Computed values

orthorhombic Pd6AuZn5 (Immm, orthorhombic)
functional: r²SCAN
average volume per atom: 14.3 Å3/atom

SmBCO (Ba2SmCu3O7)
functional: r²SCAN
average volume per atom: 13.4 Å3/atom
experiment: volume = 13.57 Å³/atom (diffraction)